DFT results

tetragonal S₂Si in #137 (on the lattice of GeS2) was studied in HSE06+D3(BJ), where its calculated band gap equals 2.6 eV.
hexagonal Ga₂LaRh₃ in #191 was studied in r2SCAN, where its formation energy equals -0.9 eV per atom.
monoclinic As₂O₂Se₃Sr₂ in #12 was studied in r2SCAN, where its density equals 4.918 g/cm³, its mean distance to the nearest neighbour equals 2.245 Å, its lattice constant a equals 13.27 Å, its lattice constant b equals 3.914 Å, its lattice constant c equals 9.430 Å and its β of the conventional cell equals 125.0 °.
Within BEEF-vdW, rhombohedral As₂CdHf in #166 is found to have a volume of 23 Å³ per atom.
Within r2SCAN+D3(BJ), monoclinic GaIn₃SSe₃ in #8 (at 4 GPa) is found to have a lattice constant a of 15.85 Å, a lattice constant b of 3.821 Å, a lattice constant c of 6.629 Å, a density of 5.702 g/cm³, a mean distance to the nearest neighbour of 2.492 Å and a shortest distance from Ga to its first shell of neighbours of 2.420 Å.
tetragonal LiO in #136 (+0.8% uniaxial strain along [100]) was studied in r2SCAN, where its energy relative to the unstrained cell equals -0.014 meV/atom and its uniaxial stress, positive in tension equals -0.059 GPa.
tetragonal La₂MgOY in #123 was studied in PBEsol, where its calculated band gap equals 0.0 eV.
Within PBEsol, cubic F₆LaSc in #225 is found to have a shear modulus (Hill average) of 27.92 GPa, a Young's modulus (Hill average) of 74.73 GPa, an elastic constant C11 of 199.0 GPa, an elastic constant C12 of 16.26 GPa and an elastic constant C44 of 8.91 GPa.
Within PBEsol, tetragonal CLaSnTi₂ in #123 is found to have a density of states within about 0.2 eV of the Fermi level of 0.990 states/eV per atom, a spin polarisation near the Fermi level of 1.27 %, a shear modulus (Hill average) of 49.02 GPa, a Young's modulus (Hill average) of 127.5 GPa, an elastic constant C11 of 206.0 GPa and an elastic constant C12 of 112.2 GPa.
Within SCAN, Nb2GaC in R3m is found to have a volume of 14 Å³ per atom.
cubic LaO₆OsRa₂ in #225 was studied in HSE06 (remark: not the ground state; without LO-TO splitting), where its highest zone-center phonon frequency equals 784 cm⁻¹.
Within r2SCAN, orthorhombic MgS₂Zn in #33 (-0.5% biaxial strain in the (001) plane) is found to have a static dielectric constant of 7.
orthorhombic CdCoCu₄O₆ in #25 was studied in SevenNet-l3i5 (machine-learned potential) (remark: not the ground state), where its volume equals 11 Å³ per atom.
Within r2SCAN+rVV10, triclinic I₄OW in #2 is found to have a highest zone-centre vibration of the computed cell of 805.6 cm⁻¹.
Within PBEsol, rhombohedral SSn₄Te₃ in #166 (+2% uniaxial strain along [11-20], other dimensions held) is found to have a lowest optical phonon at the zone centre (negative if imaginary) of -47.83 cm⁻¹.
stannite CdCu₂GeSe₄ was studied in AM05, where its volume equals 23 Å³ per atom.
rhombohedral LiNaSbTl in #160 was studied in AM05 (remark: doubtful: it relaxed to a cell whose proportions differ from the given one's by over 8%), where its density of states within about 0.2 eV of the Fermi level equals 0.197 states/eV per atom, its mean Fermi velocity equals 4.379 10⁵ m/s, its shear modulus (Hill average) equals 6.38 GPa, its Young's modulus (Hill average) equals 16.81 GPa, its elastic constant C11 equals 39.88 GPa and its elastic constant C12 equals 14.47 GPa.
tetragonal Hf₂Sn in #139 was studied in LDA, where its volume equals 20 Å³ per atom.
monoclinic Ag₂Al₂Cu₃ in #12 was studied in BEEF-vdW, where its volume equals 15 Å³ per atom.
YSc2InN4 in Cmmm was studied in PET-OMAD-S (machine-learned potential), where its bulk modulus equals 185 GPa.
V2PtSi2 in Immm was studied in r2SCAN, where its formation energy equals -0.5 eV per atom.
rhombohedral Cu₂MgO₆W in #146 was studied in AM05 (remark: doubtful: it includes the strain energy of another functional's geometry), where its formation energy equals -1.5 eV per atom.
Within rVV10, SeOF2 in P1 (at 1 GPa) (remark: without LO-TO splitting) is found to have a highest zone-center phonon frequency of 926 cm⁻¹.
Within PET-OMat-S (machine-learned potential), orthorhombic In₂S₂Te in #71 is found to have a lowest optical phonon at the zone centre (negative if imaginary) of -36.51 cm⁻¹.
Within LDA, L12 Pd₃Y is found to have a volume of 16 Å³ per atom. In the lab, it shows a volume of 16.74 Å³/atom (diffraction).
Within PBEsol, cubic HHf₃Sn in #221 is found to have a bulk modulus of 129 GPa.
weberite-type La₃O₇Ta (-1% uniaxial strain along [100]) was studied in r2SCAN, where its volume equals 15 Å³ per atom.
Within LDA (VWN), MgZnSi2P4 in I-4 (remark: doubtful: it includes the strain energy of another functional's geometry) is found to have an energy of mixing from MgSiP2 and ZnSiP2 in the I-42d structure of 18.24 meV/atom.
Within r2SCAN, tetragonal As₂KTa in #122 (+1.6% biaxial strain in the (001) plane) is found to have an energy relative to the unstrained cell of 1.779 meV/atom and a mean in-plane stress, positive in tension of 0.532 GPa.
Within PBEsol, trigonal Ca₂Ni₃ in #164 (on the lattice of Sr2Ni3) is found to have a lowest optical phonon at the zone centre (negative if imaginary) of 70.94 cm⁻¹.
Zn2Sc3InO8 in R-3m was studied in sX-LDA, where its calculated smallest direct gap equals 4.690 eV.
Within MACE-MPA-0 (machine-learned potential), Ag2Li2SrP2 in R-3m is found to have an elastic constant C44 of 25.25 GPa, a Poisson's ratio (Hill average) of 0.266, a longitudinal speed of sound in a polycrystal of 4.513 km/s, a transverse speed of sound in a polycrystal of 2.549 km/s and an elastic Debye temperature of 317.0 K.